Calculated properties

DFT-LDA run on CoCa4 [Pm-3m] finished: volume per atom = 30.4 A^3/atom
r2SCAN+D3(BJ) run on C5As4 [R3c] (remark: doubtful) finished: conduction-band effective mass = 3.00 mₑ
WC run on Hf2TiSiC4 [P3m1] finished: theoretical band-gap energy = 0.74 eV
GGA-PBEsol run on zirconium monogermanide (ZrGe) [Pnma] finished: e-ph coupling constant = 0.125, mean free path of electrons at 300 K = 17.77 nm
r²SCAN run on AuBaSi2P3 [P21/m] (remark: without LO-TO splitting) finished: highest phonon wavenumber at q = 0 (without LO–TO splitting) = 499 cm-1
DFT-LDA run on trimagnesium dinitride (Mg3N2) [P63/mmc], (0001)-plane biaxial strain: -1.5% finished: theoretical band-gap energy = 1.62 eV; vs measured: unstrained Mg3N2 (Ia-3): band gap = 2.8 eV
GGA-PBEsol run on Pd2Nb [Immm], under biaxial strain of -3% in the (100) plane, other dimensions fixed (remark: without LO-TO splitting) finished: highest phonon wavenumber at q = 0 (without LO–TO splitting) = 234 cm-1
r²SCAN run on GaIn2NaI4 [P2/m] finished: ΔHf = -0.81 eV/atom
GGA-PBEsol run on brownmillerite-type In2Sr2O5, (100)-plane biaxial strain: +1.2% (remark: without LO-TO splitting) finished: highest phonon wavenumber at q = 0 (without LO–TO splitting) = 637 cm-1
PET-OMAD-S (machine-learned potential) run on RbSnH [Ama2] finished: ΔHf = -0.22 eV/atom
GGA-PBEsol run on Cu2Ga2Ge [P-3m1], on the lattice of Rh2Ga2Ge finished: theoretical band-gap energy = 0.00 eV
GGA-PBEsol run on CdHgZn2Te4 [Cm], +1% uniaxial strain along [100] finished: volume per atom = 31.1 A^3/atom
MACE-MPA-0 (machine-learned potential) run on Cu2NdGe2 [I4/mmm] finished: volume per atom = 17.8 A^3/atom
DFT-LDA run on AlGa3N2Sb2 [P3m1] finished: ΔHf = -0.26 eV/atom
SCAN run on TiNbSiGe3 [C2] finished: average DOS within approximately ±0.2 eV of the Fermi level = 0.321 states/eV per atom
DFT-LDA run on ZnHgCd2Se4 [Cm], (001)-plane biaxial strain: -1.6% finished: E_strained − E_unstrained = 2.958 meV per atom, direction-averaged in-plane stress σip (positive for tension) = -1.128 GPa
HSE run on IrIn2 [Fm-3m] finished: volume per atom = 21.3 A^3/atom
r²SCAN run on Y2SrP [R-3m] finished: ab-plane electron-phonon resistivity at 300 K = 57.49 uOhm cm, c-axis resistivity due to electron-phonon scattering at 300 K = 207.2 uOhm cm, e-ph coupling constant = 0.389, mean free path of electrons at 300 K = 3.639 nm
r2SCAN+SOC run on TaHfSi [Ima2] finished: average DOS within approximately ±0.2 eV of the Fermi level = 0.516 states/eV per atom
GGA-PBEsol run on RhKS2 [R-3m] finished: harmonic mean of the directional hole effective masses = 1.186 mₑ, modulus of rigidity (Hill average) = 38.97 GPa, modulus of elasticity (Hill average) = 99.10 GPa, elastic constant C11 = 159.7 GPa, elastic constant C12 = 49.41 GPa
HSE run on Mo3TiB4 [Pmm2] finished: theoretical band-gap energy = 0.00 eV
SCAN+rVV10 run on WAlInO6 [P-31c] finished: volume per atom = 10.9 A^3/atom
GW (G0W0 from PBEsol) run on GaMn [Pm-3m] finished: average DOS within approximately ±0.2 eV of the Fermi level = 0.887 states/eV per atom, near-EF spin polarization = -40.47 %
r²SCAN run on L12 Rh3Ta [Pm-3m], +2.4% strain applied along the [001] axis finished: average DOS within approximately ±0.2 eV of the Fermi level = 0.503 states/eV per atom, Fermi velocity averaged over the Fermi surface = 5.467 10⁵ m/s, E_strained − E_unstrained = 8.380 meV per atom, longitudinal stress in uniaxial tension (+) or compression (−) = 7.759 GPa
SevenNet-l3i5 (machine-learned potential) run on Cd2Pt2SSe3 [R3m] finished: minimum optical phonon frequency ω_min at the Γ point (imaginary modes negative) = -55.36 cm-1
PBEsol0 run on antiperovskite Mg3NAs [Pm-3m], at 10 GPa finished: theoretical band-gap energy = 2.99 eV
rVV10 run on elemental selenium (Se) [Cmcm] finished: minimum optical phonon frequency ω_min at the Γ point (imaginary modes negative) = 30.59 cm-1
PET-MAD-S 1.6 (machine-learned potential) run on CoLaPoO6 [P312], (0001)-plane biaxial strain: +1.5% finished: E_strained − E_unstrained = 5.078 meV per atom, direction-averaged in-plane stress σip (positive for tension) = 3.994 GPa
HSE run on Ga3AlN3As [Pm] finished: volume per atom = 13.5 A^3/atom
r²SCAN run on GaAgY2 [Amm2] finished: density ρ = 6.094 g/cm³, mean distance to the closest neighbouring atom = 2.961 angstrom, unit-cell edge length a = 4.551 angstrom, lattice constant b = 3.790 angstrom, cell length c = 11.23 angstrom, mean Ga-site bond distance (CN = 9) = 3.036 angstrom
GGA-PBEsol run on La4Ga2Al [R-3m] finished: volume per atom = 27.9 A^3/atom
TM run on TaTi3C [Pm-3m] finished: average DOS within approximately ±0.2 eV of the Fermi level = 0.994 states/eV per atom